Computed values

Formula, Symmetry, System, Functional, Remark, Result, experimental value
GaIn₃TeSe₂S, P2/m, shear strain of +2.25% between the [100] and [010] directions, M06-SX, -, theoretical band gap E_g 1.33 eV, -
MoCs₃O₃H₃, R3, -, r²SCAN0, -, theoretical band gap E_g 5.10 eV, -
L12 PtFe₃, Pm-3m, "(111) biaxial strain, ε = +0.5%", EAM (force field), -, cell volume per atom 12.0 Å³ per atom, unstrained PtFe3 (Pm-3m): volume = 12.97 Å³/atom (diffraction)
Sc2PBi, P63/mmc, -, DFT-LDA, -, density of states N(E) averaged over approximately E_F ± 0.2 eV 0.525 states/eV per atom; isotropic shear modulus μ (Hill approximation) 29.75 GPa; VRH Young's modulus 80.16 GPa; elastic constant C11 100.9 GPa; elastic constant C12 75.55 GPa; elastic constant C13 76.65 GPa, -
AgV₂O₆, P-1, 4 GPa, DFT (PBEsol), -, cell volume per atom 11.0 Å³ per atom, -
A15 PdV₃, -, shear strain of +2.25% between the [001] and [110] directions, PET-OMAD-S (machine-learned potential), -, energy relative to the unstrained structure 1.541 meV atom⁻¹; shear stress τ 1.645 GPa, -
WTiS₃Se, P3m1, lattice parameters set to NbWS₃Se values, r²SCAN+D3(BJ), -, elastic constant C33 47.35 GPa; elastic constant C44 9.86 GPa; Hill-averaged Poisson ratio 0.250, -
V₂HfC₂, C2, -, r2SCAN meta-GGA, -, theoretical band gap E_g 0.00 eV, -
dry ice (CO₂), -, 1.5 GPa, DFT-LDA, -, cell volume per atom 11.5 Å³ per atom, "CO2 (Pa-3) at ambient pressure: volume = 14.82 Å³/atom (150 K, diffraction)"
SnCa₂O₄, Pbam, "under biaxial strain of +3% in the (010) plane, other dimensions fixed", HSEsol, -, theoretical band gap E_g 4.00 eV, unstrained SnCa2O4 (Pbam): band gap = 5.05 eV
Cu₄Co, P4₂/m, lattice parameters set to PdCu₄ values, r2SCAN meta-GGA, -, net spin moment 0.36 μ_B/atom, -
SnIn₂Au₆, C2/m, -, r²SCAN+SOC, -, density of states N(E) averaged over approximately E_F ± 0.2 eV 0.281 states/eV per atom, -
WLiNa₂O₃F₃, R3, -, DFT (PBEsol), -, ΔH_f -2.55 eV/atom, -
Ru₂Cr₂Ti₂ZrHf, P-4m2, -, r2SCAN meta-GGA, doubtful, lowest optical phonon frequency at Γ (imaginary shown as negative) 109.1 cm⁻¹, -
V2AlN, P63/mmc, -, PET-OMat-S (machine-learned potential), -, lowest optical phonon frequency at Γ (imaginary shown as negative) 95.10 cm⁻¹, -
WV₂CrN₄, P-6m2, +1.5% [0001] uniaxial strain, r2SCAN meta-GGA, -, cell volume per atom 9.0 Å³ per atom, -
AuPd₃Ta₄, Pm, -, HSE06 hybrid DFT, -, ΔH_f -0.19 eV/atom, -
Sn₂Cu₃Sb, P4/mmm, -, HSE06 hybrid DFT, doubtful, density of states N(E) averaged over approximately E_F ± 0.2 eV 0.321 states/eV per atom, -
Tl₂Ba₃P₄, C2/c, -, DFT (PBEsol), -, cell volume per atom 29.8 Å³ per atom, -
gahnite (Al₂ZnO₄), -, shear strain of +1.5% between the [001] and [110] directions, rigid-ion Morse (force field), -, energy relative to the unstrained structure 0.840 meV atom⁻¹; shear stress τ 1.919 GPa, -
ZnAuY₄, P4/mmm, -, WC, doubtful: it includes the strain energy of another functional's geometry, ΔH_f -0.39 eV/atom, -
CuNi₅Ge₂, R-3m, -, HSE06 hybrid DFT, -, density of states N(E) averaged over approximately E_F ± 0.2 eV 0.419 states/eV per atom, -
rammelsbergite (NiAs₂), Pnnm, "(001) biaxial strain, ε = +2.25%", r2SCAN meta-GGA, -, density of states N(E) averaged over approximately E_F ± 0.2 eV 0.391 states/eV per atom; energy relative to the unstrained structure 9.635 meV atom⁻¹; average in-plane stress (tensile positive) 4.337 GPa, -
WCo4Al5, P4/mmm, -, DFT (PBEsol), -, cell volume per atom 12.0 Å³ per atom, -